{"compound": "silver telluride", "space_group": "Cmce, orthorhombic", "method": "PET-OMAD-S (machine-learned potential)", "VRH shear modulus G [GPa]": 8.28, "Hill Young's modulus EH [GPa]": 23.79, "ΔE (vs. P21/c phase) [meV atom⁻¹]": 70.63, "ν_VRH": 0.437, "polycrystalline longitudinal elastic wave velocity vl [km/s]": 2.991, "polycrystalline transverse sound velocity [km/s]": 0.997}
{"compound": "SnNiCu2", "space_group": "Amm2, orthorhombic", "method": "SevenNet-0 (machine-learned potential)", "VRH shear modulus G [GPa]": 27.82, "Hill Young's modulus EH [GPa]": 78.20, "ν_VRH": 0.405, "polycrystalline longitudinal elastic wave velocity vl [km/s]": 4.368, "polycrystalline transverse sound velocity [km/s]": 1.743, "ΘD (elastic) [K]": 245.1}
{"compound": "Cd3S2Te", "space_group": "I-4m2, tetragonal", "method": "Stillinger-Weber (force field)", "VRH shear modulus G [GPa]": 30.23, "Hill Young's modulus EH [GPa]": 76.25, "second-order elastic constant C11 [GPa]": 90.27, "second-order elastic constant C12 [GPa]": 28.32, "second-order elastic constant C13 [GPa]": 38.29, "second-order elastic constant C33 [GPa]": 88.85}
{"compound": "ZrAl2CaO6", "space_group": "P4/mmm, tetragonal", "method": "MACE-MPA-0 (machine-learned potential)", "VRH shear modulus G [GPa]": 128.6, "Hill Young's modulus EH [GPa]": 314.5, "second-order elastic constant C11 [GPa]": 344.4, "second-order elastic constant C12 [GPa]": 117.4, "second-order elastic constant C13 [GPa]": 104.6, "second-order elastic constant C33 [GPa]": 357.3}
{"compound": "GeBiInTe4", "space_group": "P2, monoclinic", "method": "PET-OMAD-S (machine-learned potential)", "VRH shear modulus G [GPa]": 13.09, "Hill Young's modulus EH [GPa]": 33.68}
{"compound": "pyrite-type palladium disulfide", "method": "SevenNet-0 (machine-learned potential)", "remark": "doubtful: the cell is unstable against strain in DFT", "VRH shear modulus G [GPa]": 7.39, "Hill Young's modulus EH [GPa]": 21.63, "second-order elastic constant C11 [GPa]": 101.2, "second-order elastic constant C12 [GPa]": 93.85, "second-order elastic constant C44 [GPa]": 11.76, "ν_VRH": 0.463}
{"compound": "W6TaTi", "space_group": "Pmmm, orthorhombic", "method": "PET-MAD-S 1.6 (machine-learned potential)", "VRH shear modulus G [GPa]": 97.57, "Hill Young's modulus EH [GPa]": 252.9, "ν_VRH": 0.296, "polycrystalline longitudinal elastic wave velocity vl [km/s]": 4.444, "polycrystalline transverse sound velocity [km/s]": 2.393, "ΘD (elastic) [K]": 314.2}
{"compound": "SnSc2CoO6", "space_group": "P-6m2, hexagonal", "method": "MACE-MPA-0 (machine-learned potential)", "VRH shear modulus G [GPa]": 36.10, "Hill Young's modulus EH [GPa]": 100.4, "second-order elastic constant C11 [GPa]": 203.1, "second-order elastic constant C12 [GPa]": 168.3, "second-order elastic constant C13 [GPa]": 117.6, "second-order elastic constant C33 [GPa]": 182.9}
{"compound": "ReV2NbZr2", "space_group": "C2/m, monoclinic", "method": "PET-MAD-S 1.6 (machine-learned potential)", "VRH shear modulus G [GPa]": 56.81, "Hill Young's modulus EH [GPa]": 149.9}
{"compound": "WTa", "space_group": "Cmmm, orthorhombic", "method": "SevenNet-l3i5 (machine-learned potential)", "VRH shear modulus G [GPa]": 58.86, "Hill Young's modulus EH [GPa]": 163.8, "ν_VRH": 0.391, "polycrystalline longitudinal elastic wave velocity vl [km/s]": 4.316, "polycrystalline transverse sound velocity [km/s]": 1.823, "ΘD (elastic) [K]": 238.2}
{"compound": "RuZrSrBaO6", "space_group": "Pmmm, orthorhombic", "method": "MACE-MPA-0 (machine-learned potential)", "VRH shear modulus G [GPa]": 67.54, "Hill Young's modulus EH [GPa]": 177.3, "ν_VRH": 0.313, "polycrystalline longitudinal elastic wave velocity vl [km/s]": 6.402, "polycrystalline transverse sound velocity [km/s]": 3.342, "ΘD (elastic) [K]": 460.9}
{"compound": "antiperovskite Sr3NP", "space_group": "Pm-3m, cubic", "method": "PBEsol", "VRH shear modulus G [GPa]": 42.60, "Hill Young's modulus EH [GPa]": 101.0, "second-order elastic constant C11 [GPa]": 128.7, "second-order elastic constant C12 [GPa]": 16.15, "second-order elastic constant C44 [GPa]": 35.31}
{"compound": "AsTe", "space_group": "Fm-3m, cubic", "method": "MACE-MPA-0 (machine-learned potential)", "VRH shear modulus G [GPa]": 26.51, "Hill Young's modulus EH [GPa]": 68.46, "second-order elastic constant C11 [GPa]": 142.5, "second-order elastic constant C12 [GPa]": 10.73, "second-order elastic constant C44 [GPa]": 12.86, "ν_VRH": 0.291}
{"compound": "TiZrSiN", "space_group": "R3m, rhombohedral", "method": "PET-OMat-S (machine-learned potential)", "VRH shear modulus G [GPa]": 41.70, "Hill Young's modulus EH [GPa]": 114.7, "second-order elastic constant C11 [GPa]": 218.0, "second-order elastic constant C12 [GPa]": 115.2, "second-order elastic constant C13 [GPa]": 117.4, "second-order elastic constant C33 [GPa]": 253.8}
{"compound": "Na2H2OTe", "space_group": "Pm, monoclinic", "method": "SevenNet-0 (machine-learned potential)", "VRH shear modulus G [GPa]": 4.59, "Hill Young's modulus EH [GPa]": 12.35}
{"compound": "ordered KCl0.8I0.2", "space_group": "P4/mmm, tetragonal", "method": "PBE", "VRH shear modulus G [GPa]": 5.48, "Hill Young's modulus EH [GPa]": 14.41, "second-order elastic constant C11 [GPa]": 21.09, "second-order elastic constant C12 [GPa]": 10.63, "second-order elastic constant C13 [GPa]": 3.96}
{"compound": "delta-GaSe", "space_group": "P63mc", "method": "MACE-MPA-0+D3(BJ) (machine-learned potential)", "VRH shear modulus G [GPa]": 21.74, "Hill Young's modulus EH [GPa]": 54.59, "second-order elastic constant C11 [GPa]": 91.04, "second-order elastic constant C12 [GPa]": 27.97, "second-order elastic constant C13 [GPa]": 15.08, "second-order elastic constant C33 [GPa]": 52.82}
{"compound": "thallium indium diselenide", "space_group": "I4/mcm, tetragonal", "measured": "C11 = 42.11 GPa (single crystal, ultrasonic pulse-echo overlap), C12 = 12.59 GPa (single crystal, ultrasonic pulse-echo overlap), C13 = 8.93 GPa (single crystal, ultrasonic pulse-echo overlap)", "method": "LDA", "VRH shear modulus G [GPa]": 17.22, "Hill Young's modulus EH [GPa]": 44.61, "second-order elastic constant C11 [GPa]": 55.03, "second-order elastic constant C12 [GPa]": 22.08, "second-order elastic constant C13 [GPa]": 22.92}
{"compound": "galena (PbS)", "space_group": "Fm-3m", "measured": "shear modulus = 31.9 GPa (295 K, Voigt-Reuss-Hill average of measured elastic constants), Young's modulus = 70.2 GPa (rock salt, ultrasonic sound velocity), C11 = 127 GPa (rock salt, 300 K), C12 = 29.8 GPa (galena, single crystal, 298 K), C44 = 24.8 GPa (300 K), Poisson's ratio = 0.267 (isotropic-solid value)", "method": "PET-MAD-S 1.6 (machine-learned potential)", "VRH shear modulus G [GPa]": 27.54, "Hill Young's modulus EH [GPa]": 71.10, "second-order elastic constant C11 [GPa]": 130.8, "second-order elastic constant C12 [GPa]": 19.63, "second-order elastic constant C44 [GPa]": 16.49, "ν_VRH": 0.291}
{"compound": "MnFeNi6", "space_group": "P4/mmm", "method": "SevenNet-0 (machine-learned potential)", "VRH shear modulus G [GPa]": 57.72, "Hill Young's modulus EH [GPa]": 155.7, "second-order elastic constant C11 [GPa]": 222.8, "second-order elastic constant C12 [GPa]": 145.1, "second-order elastic constant C13 [GPa]": 146.7, "second-order elastic constant C33 [GPa]": 221.1}
{"compound": "ordered Sn0.125Si0.875", "space_group": "Pm, monoclinic", "method": "PBEsol", "VRH shear modulus G [GPa]": 50.10, "Hill Young's modulus EH [GPa]": 125.2, "ν_VRH": 0.250, "HV (empirical estimate) [GPa]": 7.565, "polycrystalline longitudinal elastic wave velocity vl [km/s]": 7.033, "polycrystalline transverse sound velocity [km/s]": 4.061}
{"compound": "ordered ZrSi0.75Ge0.25", "space_group": "P2/m, monoclinic", "method": "PET-MAD-S 1.6 (machine-learned potential)", "VRH shear modulus G [GPa]": 34.67, "Hill Young's modulus EH [GPa]": 93.43, "ν_VRH": 0.347, "polycrystalline longitudinal elastic wave velocity vl [km/s]": 5.072, "polycrystalline transverse sound velocity [km/s]": 2.452, "ΘD (elastic) [K]": 308.7}
{"compound": "Al3PSb2", "space_group": "P3m1, trigonal", "method": "PBEsol", "VRH shear modulus G [GPa]": 30.38, "Hill Young's modulus EH [GPa]": 78.16, "second-order elastic constant C11 [GPa]": 103.6, "second-order elastic constant C12 [GPa]": 42.72, "second-order elastic constant C13 [GPa]": 32.70, "second-order elastic constant C33 [GPa]": 126.1}
{"compound": "GeSi2C2Sn", "space_group": "Imm2, orthorhombic", "method": "PET-OMat-S (machine-learned potential)", "VRH shear modulus G [GPa]": 62.20, "Hill Young's modulus EH [GPa]": 152.6, "ν_VRH": 0.226, "polycrystalline longitudinal elastic wave velocity vl [km/s]": 6.000, "polycrystalline transverse sound velocity [km/s]": 3.569, "ΘD (elastic) [K]": 472.9}
{"compound": "ordered CdS0.5Se0.5", "space_group": "P3m1, trigonal", "method": "LDA", "VRH shear modulus G [GPa]": 15.85, "Hill Young's modulus EH [GPa]": 43.91, "second-order elastic constant C11 [GPa]": 87.04, "second-order elastic constant C12 [GPa]": 55.97, "second-order elastic constant C13 [GPa]": 48.20}
{"compound": "AlGa2InS6", "space_group": "R3, rhombohedral", "method": "SevenNet-l3i5 (machine-learned potential)", "VRH shear modulus G [GPa]": 20.24, "Hill Young's modulus EH [GPa]": 56.14, "second-order elastic constant C11 [GPa]": 133.8, "second-order elastic constant C12 [GPa]": 79.45, "second-order elastic constant C13 [GPa]": 47.29, "second-order elastic constant C33 [GPa]": 130.8}
{"compound": "GeSi4C5", "space_group": "R3m", "method": "SevenNet-l3i5 (machine-learned potential)", "VRH shear modulus G [GPa]": 123.7, "Hill Young's modulus EH [GPa]": 308.5, "second-order elastic constant C11 [GPa]": 387.0, "second-order elastic constant C12 [GPa]": 146.0, "second-order elastic constant C13 [GPa]": 81.12, "second-order elastic constant C33 [GPa]": 441.3}
{"compound": "Ge3N4", "space_group": "I-43d", "measured": "Ge3N4 (Fd-3m): shear modulus = 188 GPa (laser ultrasonics)", "method": "MACE-MPA-0 (machine-learned potential)", "VRH shear modulus G [GPa]": 90.08, "Hill Young's modulus EH [GPa]": 231.7, "second-order elastic constant C11 [GPa]": 253.2, "second-order elastic constant C12 [GPa]": 144.0, "second-order elastic constant C44 [GPa]": 126.0}
{"compound": "Ga2Ag3Co3", "space_group": "Pmmm, orthorhombic", "method": "MACE-MPA-0 (machine-learned potential)", "VRH shear modulus G [GPa]": 36.93, "Hill Young's modulus EH [GPa]": 97.70}
{"compound": "ordered AlAs0.5Sb0.5", "space_group": "P3m1, trigonal", "method": "PET-MAD-S 1.6 (machine-learned potential)", "VRH shear modulus G [GPa]": 32.13, "Hill Young's modulus EH [GPa]": 81.49, "second-order elastic constant C11 [GPa]": 103.0, "second-order elastic constant C12 [GPa]": 40.00, "second-order elastic constant C13 [GPa]": 28.62, "second-order elastic constant C33 [GPa]": 127.3}
{"compound": "half-Heusler NiYSb", "method": "r2SCAN", "VRH shear modulus G [GPa]": 60.87, "Hill Young's modulus EH [GPa]": 151.4, "second-order elastic constant C11 [GPa]": 204.0, "second-order elastic constant C12 [GPa]": 45.42, "second-order elastic constant C44 [GPa]": 50.95}
{"compound": "GaAlBi2", "space_group": "P-4m2", "method": "optB88-vdW", "remark": "doubtful", "VRH shear modulus G [GPa]": 18.30, "Hill Young's modulus EH [GPa]": 47.02, "second-order elastic constant C11 [GPa]": 65.31, "second-order elastic constant C12 [GPa]": 16.24, "second-order elastic constant C13 [GPa]": 27.98, "second-order elastic constant C33 [GPa]": 52.81}